DFT results

Calculations on orthorhombic FeSe in #67 (+1.5% (001) biaxial strain, out-of-plane dimension fixed) with DFT (LDA) yield a density of states within about 0.4 eV of the Fermi level of 0.733 states/eV per atom and a largest spin moment on one atom of 1.778 μB.
With PW91, we obtain for face-centered cubic W a volume of 16.6 Å³/atom. In experiments on W (Im-3m), the volume is 15.85 Å³/atom (diffraction).
Calculations on LaGa$_{2}$ in #191 with PBE+D3 yield a theoretical band gap of 0.00 eV. In the lab, it shows a band gap of 0 eV (a metal, no gap).
Calculations on PdAuSn$_{8}$ in #21 with DFT-PBE (remark: without LO-TO splitting) yield a highest zone-center phonon of 142 cm-1.
Calculations on Ba3CdTa2O9 in P-3m1 (+1.5% biaxial strain in the (0001) plane, other dimensions held) with SevenNet-0 (machine-learned potential) yield an energy relative to the unstrained cell of 6.146 meV/atom and a mean in-plane stress, positive in tension of 4.195 GPa.
Calculations on ordered Cd$_{0.25}$Zn$_{0.75}$O in #12 with SevenNet-l3i5 (machine-learned potential) yield a formation energy of -1.19 eV/atom.
Calculations on Na$_{2}$BiSbO$_{6}$ in #146 with MACE-MPA-0 (machine-learned potential) yield a lowest optical phonon at the zone centre (negative if imaginary) of 99.09 cm⁻¹.
Calculations on MgCu2-type ThRu$_{2}$ (ε$_{biax}$ = +2% in the (001) plane) with CHGNet 0.3.0 (machine-learned potential) yield a lowest optical phonon at the zone centre (negative if imaginary) of -80.05 cm⁻¹.
With Stillinger-Weber (force field), we obtain for Zn2SeTe in P2 (remark: doubtful: it relaxed to a cell whose proportions differ from the given one's by over 8%) a shear modulus (Hill average) of 24.80 GPa and a Young's modulus (Hill average) of 68.32 GPa.
With r²SCAN+rVV10, we obtain for TaSi$_{2}$C$_{3}$ in #44 a density of states within about 0.2 eV of the Fermi level of 0.176 states/eV per atom.
Calculations on Sr2SnGeF8 in P4mm with r²SCAN+SOC (remark: doubtful: it includes the strain energy of another functional's geometry) yield a formation energy of -3.25 eV/atom.
With DFT-PBEsol, we obtain for CdZrBi$_{2}$ in #166 a volume of 27.2 Å³/atom.